First-principles data

[DFT-PBEsol] rhombohedral Ga2Al5As5Bi2 (space group R3m): elastic constant C33 = 112.1 GPa, elastic constant C44 = 26.24 GPa, Poisson's ratio (Hill average) = 0.287, longitudinal speed of sound in a polycrystal = 4.435 km/s, transverse speed of sound in a polycrystal = 2.425 km/s, elastic Debye temperature = 274.9 K
[DFT-PBEsol] tetragonal AgGaS2: formation energy = -0.53 eV per atom [experiment: formation enthalpy -302.8 kJ/mol (298 K, EMF)]
[vdW-DF2] rhombohedral TaW2N3 (space group R32): formation energy = -0.55 eV per atom
[SevenNet-l3i5 (machine-learned potential)] Sr5EuMg2Ag4 (space group I4/mmm): shear modulus (Hill average) = 12.19 GPa, Young's modulus (Hill average) = 31.28 GPa, elastic constant C11 = 40.71 GPa, elastic constant C12 = 14.31 GPa, elastic constant C13 = 17.41 GPa, elastic constant C33 = 36.84 GPa
[HISS] monoclinic TlSbF4 (space group C2), -2% biaxial strain parallel to (001) (remark: without LO-TO splitting): highest zone-center phonon frequency = 543 cm⁻¹
[r2SCAN+D3(BJ)] HfGe5N8 (space group I-4): formation energy = -0.36 eV per atom
[DFT-PBEsol] monoclinic Zn2Ge3O8 (space group C2/m): bulk modulus = 161 GPa
[DFT-PBEsol] CaYAgTe3 (space group Cmcm) (remark: doubtful): mean electronic relative permittivity = 10.66, long-wavelength refractive index (mean over directions) = 3.265
[SevenNet-0 (machine-learned potential)] B19 WIr, -1.5% biaxial strain parallel to (010): lowest optical phonon at the zone centre (negative if imaginary) = 68.62 cm⁻¹
[ωB97X] Zn2CdHgS3Se (space group Amm2), +2.25% biaxial strain in the (100) plane: calculated band gap = 5.78 eV
[r2SCAN+D3(BJ)] trigonal ZrSn3S7Se (space group P3m1): volume = 23.3 Å³ per atom
[PET-OMAD-S (machine-learned potential)] TiCuZnGe (space group Pmmm) (remark: without LO-TO splitting): highest zone-center phonon frequency = 301 cm⁻¹
[PET-OMat-S (machine-learned potential)] orthorhombic HfVC (space group Pmn21): shear modulus (Hill average) = 101.0 GPa, Young's modulus (Hill average) = 257.3 GPa, Poisson's ratio (Hill average) = 0.274, longitudinal speed of sound in a polycrystal = 5.757 km/s, transverse speed of sound in a polycrystal = 3.213 km/s, elastic Debye temperature = 445.5 K
[DFT (LDA)] NbGa (space group Cmcm), -0.5% biaxial strain in the (010) plane: calculated band gap = 0.00 eV
[MS-B86bl] tetragonal KTaN2 (space group I-42d): mean electron effective mass = 0.68 electron masses
[DFT-r2SCAN] rhombohedral Pb3PtS7Te (space group R3m): density = 6.020 g/cm³, mean distance to the nearest neighbour = 2.468 Å, lattice constant a = 7.219 Å, lattice constant c = 21.43 Å, mean distance from the Pb site to its 6 nearest neighbours = 3.022 Å
[PET-MAD-S 1.6 (machine-learned potential)] tetragonal Cd4GeS5 (space group I4/mmm), fixed Cd4SnS5 cell: lowest optical phonon at the zone centre (negative if imaginary) = -170.1 cm⁻¹
[DFT-PBEsol] CsNdS2 (space group P63/mmc), -3% biaxial strain in the (0001) plane: calculated band gap = 0.00 eV
[DFT-r2SCAN] rhombohedral LiLaTe2 (space group R-3m): mean electron effective mass = 0.45 electron masses
[DFT-PBEsol] Ru2PtAl3 (space group Cmmm), at 1.5 GPa: calculated band gap = 0.00 eV
[vdW-DF-cx] tetragonal Mg2NiAg (space group P4/mmm): density of states within about 0.2 eV of the Fermi level = 0.464 states/eV per atom, mean Fermi velocity = 6.304 10⁵ m/s
[DFT-PBEsol] rhombohedral Ir3Au (space group R-3m), under biaxial strain of +2% in the (0001) plane, other dimensions fixed: lowest optical phonon at the zone centre (negative if imaginary) = 59.10 cm⁻¹
[DFT-PBEsol] orthorhombic CaS3 (space group Aea2): lowest optical phonon at the zone centre (negative if imaginary) = -55.43 cm⁻¹
[DFT-HSE06] monoclinic MgAuGaSe3 (space group Cm), fixed MgAgGaSe3 cell: mean distance to the nearest neighbour = 2.455 Å, mean distance from the Au site to its 4 nearest neighbours = 2.660 Å
[MS0] rhombohedral AgYTe2 (space group R3m) (remark: doubtful): mean electron effective mass = 2.54 electron masses
[DFT-PBEsol] orthorhombic LaInS3 (space group Pnma): static dielectric constant = 24.5
[DFT-r2SCAN] trigonal K3ClBr2 (space group P-3m1), P = 0.5 GPa: static dielectric constant = 4.6
[N12-SX] tetragonal AgAl3As2Se2 (space group P-4m2): mean electron effective mass = 0.17 electron masses
[DFT-r2SCAN] monoclinic Sc4AsSb2Bi (space group P2/m), -2.4% biaxial strain parallel to (001): longest distance from Sb to its first shell of neighbours = 2.976 Å, strain normal to the (001) plane = 2.238 %
[DFT-HSE06] Heusler Co2FeIn: volume = 14.2 Å³ per atom [experiment: volume 11.67 Å³/atom (diffraction)]
[rVV10] trigonal Hf4S5Te3 (space group P3m1), fixed Ti4S5Te3 cell: lowest optical phonon at the zone centre (negative if imaginary) = 16.28 cm⁻¹
[DFT-HSE06] La2SeSCl2 (space group Pmn21): bulk modulus = 64 GPa